DFT results

With DFT-PBEsol, we obtain for rock salt AlN with Zn on 25% of the cation sites and V on 12.5% of the cation sites (stress-free, one quasi-random Al30Zn12V6N48 cell) (remark: not checked against measurements) an a-axis lattice constant of 4.131 Å.
Calculations on In-doped polar orthorhombic HfO$_2$ (Pca2₁) with In on 18.8% of cation sites and charge-compensating vacancies on 4.69% of O sites (fully relaxed Hf$_{26}$In$_6$O$_{61}$ supercell, one special quasi-random structure) with DFT-r2SCAN (remark: not checked against measurements) yield an a-axis lattice constant of 5.217 Å, a lattice parameter b of 5.071 Å and a lattice parameter c of 5.104 Å.
Calculations on LuB2C [Pbam] (axes c < a < b) with DFT-r2SCAN yield a cell parameter a of 6.664 Å, a b of 6.769 Å and a c of 3.575 Å. Measurements on LuB2C (Pbam) find a = 6.743 Å (single-crystal and powder X-ray diffraction, on the paper's own axes).
Calculations on wurtzite AlN with B on 12.5% of the cation sites and La on 12.5% of the cation sites (stress-free, one quasi-random Al36B6La6N48 cell) with r2SCAN+rVV10 (remark: not checked against measurements) yield an a-axis lattice constant of 3.203 Å and a lattice parameter c of 5.044 Å.
Calculations on La-substituted wurtzite Al$_{0.75}$Sc$_{0.25}$N (4.17% cation-site substitution) (fully relaxed Al$_{34}$Sc$_{12}$La$_2$N$_{48}$ supercell, one special quasi-random structure) with DFT-r2SCAN (remark: not checked against measurements) yield an a-axis lattice constant of 3.256 Å and a lattice parameter c of 5.075 Å.
Calculations on polar orthorhombic (Pca21) Hf$_{0.5}$Zr$_{0.5}$O$_2$ with Al on 3.12% of the cation sites and Ta on 3.12% of the cation sites (fully relaxed Hf$_{15}$Zr$_{15}$AlTaO$_{64}$ supercell, one special quasi-random structure) with DFT-r2SCAN (remark: not checked against measurements) yield an a-axis lattice constant of 5.268 Å, a lattice parameter b of 5.032 Å and a lattice parameter c of 5.066 Å.
Calculations on NaSn$_5$ [No. 113] with DFT-r2SCAN yield a cell parameter a of 6.342 Å and a c of 8.962 Å. In the lab, it shows a = 6.285, c = 8.794 Å.
Calculations on Al$_8$Cu$_4$Y [No. 139] with DFT-r2SCAN yield a cell parameter a of 8.742 Å and a c of 5.095 Å. Measurements on it find a = 8.748, c = 5.146 Å (Mn12Th type).
With DFT (LDA), we obtain for rutile-structured TiO$_2$ ((110) film clamped to the lattice of SnO2, space group Ima2, the ideal rutile cell's axes a ≤ b) (remark: not checked against measurements) an a-axis lattice constant of 4.565 Å, a b of 4.565 Å, a c of 3.192 Å, a V per formula unit of 33.18 Å3 and a maximum lattice angle deviation from 90° of 4.1 °.
Calculations on polar orthorhombic (Pca21) ZrO2 with La on 6.25% of the cation sites, compensating vacancies on 1.56% of the O sites and uncompensated vacancies on 1.56% of the O sites (stress-free, one quasi-random Zr30La2O62 cell) with DFT-HSE06 (remark: not checked against measurements) yield an a-axis lattice constant of 5.294 Å, a lattice parameter b of 5.078 Å and a lattice parameter c of 5.124 Å.
Calculations on perovskite-type BaTiO$_3$ in which hafnium replaces 2 of the titanium atoms in 8 formula units (solid solution modeled by a single SQS, zero applied stress, Cm space group, a ≤ b ≤ c in pseudocubic notation) with r2SCAN+rVV10 (remark: not checked against measurements) yield an a-axis lattice constant of 4.028 Å, a b of 4.028 Å, a c of 4.105 Å, a V per formula unit of 66.59 Å3, a mean octahedron–anion–octahedron bond angle of 173.1 ° and a maximum lattice angle deviation from 90° of 0.2 °.
With DFT (LDA), we obtain for cation-deficient rocksalt Al$_{0.67}$Sc$_{0.33}$N with 18.8% Hf and 6.25% compensating vacancies on the cation sublattice (fully relaxed Al$_{20}$Sc$_{16}$Hf$_9$N$_{48}$ supercell, one special quasi-random structure) (remark: not checked against measurements) an a-axis lattice constant of 4.292 Å.
Calculations on Be-doped rock-salt MgO (4 Be replacing Mg in 16 formula units) (one special quasirandom structure, (001) film biaxially strained by -2%, space group P1, pseudocubic a ≤ b) with DFT-PBEsol (remark: not checked against measurements) yield an a-axis lattice constant of 4.080 Å, a b of 4.085 Å, a c of 4.259 Å, a V per formula unit of 17.73 Å3 and a maximum lattice angle deviation from 90° of 1.4 °.
Calculations on zinc and silicon co-doped AlN, hexagonal BN-like polymorph with planarity enforced, 8.33% and 8.33% of cation sites respectively (epitaxially strained to the (0001) plane of the wurtzite phase at +1% biaxial strain, single Al$_{40}$Zn$_4$Si$_4$N$_{48}$ SQS) with DFT (LDA) (remark: not checked against measurements) yield an a-axis lattice constant of 3.115 Å and a lattice parameter c of 4.361 Å.
With r2SCAN+rVV10, we obtain for the anatase polymorph of GeO$_2$ (I41/amd, cell relaxed at zero pressure, axes as in ideal anatase with a ≤ b) an a-axis lattice constant of 3.705 Å, a b of 3.705 Å, a c of 9.021 Å and a V per formula unit of 30.96 Å3.
Calculations on Ga$_{12}$PdY$_4$ [No. 229] with DFT-r2SCAN yield a cell parameter a of 8.582 Å.
With DFT-PBEsol, we obtain for layered hexagonal phase of ZnO with a magnesium cation fraction of 4.17%, constrained to stay flat (fully relaxed Zn$_{46}$Mg$_2$O$_{48}$ supercell, one special quasi-random structure) (remark: not checked against measurements) an a-axis lattice constant of 3.414 Å and a lattice parameter c of 4.472 Å.
With r2SCAN+rVV10, we obtain for bulk hcp Ti (stress tensor σ = 0) (remark: not checked against measurements) a lattice constant a of 2.927 Å and a lattice constant c of 4.626 Å.
With RPBE, we obtain for Pd$_2$Ta [No. 71] (c > b > a) a cell parameter a of 2.925 Å, a b of 3.884 Å and a c of 8.567 Å. Experiment gives it a = 2.896, b = 3.79, c = 8.397 Å (diffraction, on the paper's own axes).
With DFT (LDA), we obtain for rutile TiO2 with 1 La for Ti and 1 P for Ti in 8 formula units (lowest arrangement found, stress-free, space group P1, the ideal rutile cell's axes a ≤ b) (remark: not checked against measurements; the rutile cell is partly reconstructed) an a-axis lattice constant of 4.601 Å, a b of 5.353 Å, a c of 2.870 Å, a V per formula unit of 34.73 Å3 and a maximum lattice angle deviation from 90° of 10.1 °.
With r2SCAN+rVV10, we obtain for Sc-substituted wurtzite GaN (50% cation-site substitution) ((0001) film, -3% biaxial strain, one Ga$_{24}$Sc$_{24}$N$_{48}$ SQS) (remark: not checked against measurements) an a-axis lattice constant of 3.282 Å and a lattice parameter c of 5.326 Å.
With r2SCAN+rVV10, we obtain for cation-deficient rocksalt Al$_{0.75}$Sc$_{0.25}$N with 6.25% Hf and 2.08% compensating vacancies on the cation sublattice (fully relaxed Al$_{32}$Sc$_{12}$Hf$_3$N$_{48}$ supercell, one special quasi-random structure) (remark: not checked against measurements) an a-axis lattice constant of 4.213 Å.
With RPBE, we obtain for face-centered cubic rhodium a cell parameter a of 3.8538 Å. In the lab, it shows a = 3.79 Å (fcc).
Calculations on YPdZn [Pnma] (axes b < a < c) with DFT-r2SCAN yield a cell parameter a of 6.968 Å, a b of 4.144 Å and a c of 8.064 Å.